Simulation summary

According to PET-MAD, on structures that it relaxed and DFT didn't, the (110) surface of FeCoAlSi in F-43m (remark: on (110), with the saddle 0.02 eV below the gas) has a MLIP activation barrier Ea for H₂O dissociation from the gas phase at MLIP-optimized geometries of 0.00 eV.
According to RPBE, the monoclinic LiMgScNb₆O₁₁(201) surface in P2₁/m has a DFT-RPBE adsorption energy E_ads of C of 0.21 eV.
According to r²SCAN, tetragonal Li₂CdGeO₄ in I4̄2m has a cell volume per atom of 11 Å³/atom. In the lab, Li2CdGeO4 (Pmn21) shows a volume of 11.65 Å³/atom (diffraction).
According to RPBE, the (001) surface of tetragonal Ac₂Pd₆Si (actinium palladium silicide) in P4mm (remark: on the AcPd side of (001), C next to Pd, O to Ac and Pd) has a DFT-RPBE energy of side-by-side CO₂ dissociation products of -1.19 eV.
At the r²SCAN level, Ruddlesden–Popper Sr₃Ti₂O₇ shows a cell volume per atom of 13 Å³/atom. Experiment gives Sr3Ti2O7 (I4/mmm) a volume of 12.92 Å³/atom (diffraction).
At the HSE06 level, K2Mg2Se2S in I-4m2 shows an E_f of -1.3 eV per atom.
According to HSE06, monoclinic (N₂)(N₂O₄) in P2₁/c has a calculated minimum vertical gap between the valence and conduction bands of 4.67 eV.
According to r2SCAN+U, triclinic Nd₃Cu₂Ti(PO₄)(SO₄)₃(TeO₃)₄ in P1 (remark: 4f moments left out) has a max. atomic moment of 0.74 μ_B, a saturation magnetization of 0.00 T and an energy change from FM to the most stable non-FM ordering of -0.7 meV per magnetic atom.
At the r²SCAN level, rhombohedral Ca₉Pt₆H (calcium platinum hydride) in R3̄ shows an E_f of -0.9 eV per atom.
At the r²SCAN level, Mg3Zr12O2 in P-3c1 shows an E_f of -0.7 eV per atom.
According to r²SCAN, the (100) surface of Mo16Ru19Ir18Zn27 in Amm2 (remark: on the first side of (100), nearest to Ru) has a r2SCAN dissociative adsorption energy of CH₄ (adjacent fragments) of 0.19 eV.
According to r2SCAN+rVV10, against HSE06's band edges, the As_Se defect in orthorhombic Be₂TeSe in Pca2₁ has a deepest defect transition level, from the nearer of the VBM and CBM of 0.58 eV and an energy of the defect's acceptor level (E_VBM = 0) of 0.58 eV.
According to r²SCAN, the B2 ZrCo(210) surface has a work function Φ of 3.9 eV.
At the r²SCAN level, the (001) surface of CsRuIr2As3 in C2 shows a surface energy per unit area of 0.2 J m-2.
At the r²SCAN level, LiMg2Ni in Fm-3m shows a cell volume per atom of 16 Å³/atom.
According to r²SCAN, VSi2 in I4/mmm has a density ρ of 4.72 g cm⁻³, an atomization energy per atom of 5.05 eV per atom and a DOS(EF) of 0.378 per eV per atom. In experiments on VSi2 (hexagonal, P6222), the density is 4.7 g/cm³.
According to GGA-PBEsol, monoclinic Hf₄Zr₂N₅ (hafnium zirconium nitride) in C2/m has a modulus of rigidity (G) of 134 GPa and a Young's modulus (Y) of 340 GPa.
According to r2SCAN+rVV10, the neutral V_Ag defect in tetragonal K₄Ag₂Se (potassium silver selenide) in I4̄2d (Ag-rich) has a defect formation energy of -0.4 eV.
At the r2SCAN+rVV10 level, cubic intermetallic ZrTaRu₂ in Fm3̄m shows a modulus of rigidity (G) of 64 GPa and a Young's modulus (Y) of 177 GPa.
At the r²SCAN level, orthorhombic CaHf₂N₃ (calcium hafnium nitride) in Immm shows a compression modulus of 161 GPa.
According to the study of doping limits (r2SCAN, against HSE06's band edges), orthorhombic MgZnSiO₄ in Imma has a p-type dopability limit above the valence band edge of 0.38 eV and an n-type doping limit below the conduction band minimum of 1.04 eV.
According to r²SCAN, rhombohedral InHf₄S₈ (indium hafnium sulfide) in R3m has a cell volume per atom of 27 Å³/atom.
At the RPBE level, the epsilon-Cu₃Sn(001) surface in Pmmn (slab: large) shows a CH₃ adsorption energy using the revised PBE functional of Hammer, Hansen and Nørskov of 0.88 eV.
According to r²SCAN, Sn4SbTe2 in R3m has a cell volume per atom of 34 Å³/atom.
At the r²SCAN level, the (10-11) surface of Nb2O3 in R-3 shows a CH₄ adsorption energy ΔE_ads in the molecular state from r2SCAN of -0.23 eV.
At the r²SCAN level, orthorhombic Cr₁₁FeSi₂₄ (chromium iron silicide) in C222 shows a compression modulus of 211 GPa.
At the HSE06 level, orthorhombic GaTi₂VO₈ (gallium titanium vanadium oxide) in Cmce shows a calculated energy band gap of 2.4 eV.
According to r²SCAN, the monoclinic ScZr₄Co₂Ni₃Sn₅(001) surface in C2 has a work function Φ of 3.9 eV.
At the r2SCAN+rVV10 level, the tetragonal intermetallic LiPt₂Al(001) surface in I4/mmm shows a work function Φ of 3.5 eV.
According to r2SCAN+U, FeSc4V3O16 in P-4m2 has an E_f of -2.8 eV per atom.
According to the study of adsorption in HSE06+D4 (starting from r2SCAN's structures), the (001) surface of Ni10Co5OsTe32 in C2/m has a H* adsorption energy ΔE_ads (hybrid DFT, HSE06+D4) of -0.38 eV, a S* adsorption energy ΔE_ads (hybrid DFT, HSE06+D4) of 0.21 eV and a ΔE_H* − ΔE_S* at the HSE06-D4 level of -0.59 eV.
At the r²SCAN level, tetragonal Co₁₂Ni₉Te₄ (cobalt nickel telluride) in P4mm shows a density ρ of 8.53 g cm⁻³, an E_hull (compound itself excluded from the hull) of 60 meV/atom, an atomization energy per atom of 4.33 eV per atom and a DOS(EF) of 0.55 per eV per atom.